Simulation summary

LDA predicts that KLiO in P4/nmm has a calculated smallest direct gap of 2.927 eV.

PBEsol gives rhombohedral Mg₃Cd₄S₅Se₂ in R3m (in the unit cell of Mg₃Zn₄S₅Se₂) a calculated smallest direct gap of 1.741 eV.

r²SCAN50 gives BeO in I4/m (+1.5% biaxial strain in the (001) plane) a calculated smallest direct gap of 11.43 eV. When unstrained BeO (P63mc) is measured, the band gap is 10.59 eV (ground-state structure, not zinc-blende; at Γ).

HSE06 gives tetragonal LaTeCl in P4/nmm a calculated smallest direct gap of 1.191 eV.

optB88-vdW predicts that tetragonal KCuC₂ in P4₂/mmc has a calculated smallest direct gap of 1.939 eV.

DD-RSH-CAM predicts that monoclinic N₂SeS₂O₂ in C2/c (pressurized to 1.5 GPa) has a calculated smallest direct gap of 3.020 eV.

DD-r²SCANH predicts that cubic MgTiRhAl in F-43m has a calculated smallest direct gap of 1.701 eV.

HSE06 predicts that rhombohedral Li₅HF₄ in R-3m ((0001) in-plane biaxial strain of +2%) has a calculated smallest direct gap of 6.997 eV.

r²SCAN+rVV10 gives tetragonal Sr₂AlNbO₆ (strontium aluminum niobate) in P4/mmm a calculated smallest direct gap of 1.447 eV.

HISS predicts that K2Li2SeTe in P4mm (+2.4% uniaxial strain along [110], other dimensions held) has a calculated smallest direct gap of 3.530 eV, an energy difference ΔE with respect to the unstrained lattice of 2.199 meV/atom and a uniaxial stress (+ tensile, − compressive) of 1.049 GPa.

DD-r²SCANH gives LiSnF3 in R3m (on the lattice of LiGeF3) a calculated smallest direct gap of 6.599 eV.

r²SCANh predicts that GeS in Pmn21 has a calculated smallest direct gap of 1.282 eV. When GeS (Pnma) is measured, the smallest direct gap is 1.6 eV (single crystal, room-temperature absorption).